| Crystal | Symmetry | Case | Functional | Remark | Result | measured |
|---|---|---|---|---|---|---|
| CuNbO3 | R-3 | - | MS2 | - | calculated energy band gap 1.22 eV | CuNbO3 (phase not stated): band gap 2.0 eV (approximate) |
| PtCuSn6 | R-3 | constrained to the PtAgSn6 lattice | PET-OMAD-S (machine-learned potential) | - | incompressibility 51 GPa | - |
| Rb2HgSe2 | C2/m | - | r²SCAN | - | average volume per atom 39.6 Å³ per atom | - |
| ordered Sn0.4Si0.2Ge0.4 | R3m | - | SCAN | doubtful: it includes the strain energy of another functional's geometry | ΔEf 0.13 eV/atom | - |
| CsPdO6Br | P312 | - | DD-r2SCANH | - | calculated energy band gap 3.87 eV | - |
| Cs2Rb2AgAuP2 | C2 | +2.4% shear strain between [010] and [100] | r²SCAN | - | calculated energy band gap 1.25 eV | - |
| Pd2AgSn6 | C2/m | - | LDA | - | D(E) averaged from about 0.2 eV below to about 0.2 eV above EF 0.389 states/eV per atom | - |
| K2PtC6N6 | P-31m | - | AM05 | doubtful: it includes the strain energy of another functional's geometry | ΔEf 0.08 eV/atom | - |
| Ti2SiPTe2 | P-4m2 | - | rVV10 | - | average volume per atom 20.9 Å³ per atom | - |
| V5S8 | C2/m | +1% isotropic strain within the (100) plane | HSE | - | calculated energy band gap 0.82 eV | - |
| KLiTlP | R3m | - | GGA-PBEsol | - | C13 10.44 GPa; C33 34.89 GPa; C44 9.07 GPa; Poisson's ratio from the Hill-averaged bulk and shear moduli 0.268; longitudinal wave speed cL in a polycrystal 2.999 km/s; aggregate shear-wave velocity VS 1.688 km/s | - |
| BaCaPb | Pnma | -1.5% isotropic strain within the (100) plane | GGA-PBEsol | - | strain energy per atom 3.222 meV/atom; average in-plane stress (tensile positive) -0.866 GPa | - |
| MnF2 | I4/mmm | - | PBEsol+DMFT | - | largest long-lived d-shell local moment in the paramagnetic state 4.929 Bohr magnetons; maximum short-time (τ = 0) d-shell moment 4.936 Bohr magnetons | - |
| Ba5AgZn4 | P4/mmm | - | GGA-PBEsol | - | D(E) averaged from about 0.2 eV below to about 0.2 eV above EF 0.883 states/eV per atom; isotropic shear modulus μ (Hill approximation) 14.95 GPa; Hill Young's modulus EH 37.42 GPa; C11 39.85 GPa; C12 16.53 GPa; C13 18.75 GPa | - |
| Rb3K2AgSb2 | R-3m | - | GW (G₀W₀@HSE06) | - | calculated energy band gap 1.86 eV | - |
| SrMoO4 | I4_1/amd | - | PET-MAD-S 1.6 (machine-learned potential) | - | incompressibility 66 GPa | SrMoO4 (I41/a): bulk modulus 73 GPa (from elastic constants compiled in Landolt-Börnstein) |